Computed values

Task: estimate the r²SCAN result for rhombohedral ScUHf2N4 (R3m, rhombohedral).
Answer: E_f -1.91 eV atom⁻¹

Task: estimate the GGA-PBE result for triclinic AgSnF6 (P-1, triclinic).
Answer: net magnetic moment μ 0.00 μB per atom

Q: What does PBE0 give for melilite-type Sr2MgGe2O7?
A: The calculated direct gap E_g^dir is 6.33 eV and the density is 4.25 g/cm3.

Task: estimate the r2SCAN+rVV10 result for Ba2ZrO4 (P4/mmm).
Answer: density 6.05 g/cm3 and E_coh per atom 6.55 eV atom⁻¹

Q: What does AFQMC on cohesion (against r2SCAN) give for CaZn2N2 (P-3m1)?
A: The AFQMC correction to the cohesive energy is -0.09 eV atom⁻¹.

In experiments on PdPtF6 (R-3), the volume is 13.11 Å³/atom (diffraction).
Task: estimate the GGA-PBE result for rhombohedral PdPtF6 (R-3, rhombohedral).
Answer: V/N 14.2 Å^3/atom

Task: estimate the GGA-PBE result for orthorhombic LiFeS2 (Pna21, orthorhombic).
Answer: maximum on-site magnetic moment 3.01 μ_B, μ_0M 0.00 T and magnetic energy difference ΔE = E_other − E_FM (lowest-energy other order) -526 meV per magnetic atom

Q: What does HSE give for orthorhombic K2PdPo2 (Immm, orthorhombic)?
A: The calculated bandgap is 0.30 eV.

Task: estimate the r²SCAN result for hexagonal ZrTi2Sb3 (P63/mmc, hexagonal).
Answer: V/N 23.2 Å^3/atom

Task: estimate the GGA-PBE result for tetragonal LaOs2Si2 (I4/mmm, tetragonal).
Answer: shear modulus of elasticity 80 GPa and elastic modulus 201 GPa

Q: What does DD-r2SCANH with spin-orbit coupling give for orthorhombic RbKAuSb (Pmmn, orthorhombic)?
A: The calculated bandgap is 1.84 eV.

Experiment gives ZnTe (F-43m) a formation enthalpy of -120 kJ/mol (298 K, thermochemical tables).
Task: estimate the r2SCAN+rVV10 result for trigonal ZnTe (P-3m1, trigonal).
Answer: E_f -0.43 eV atom⁻¹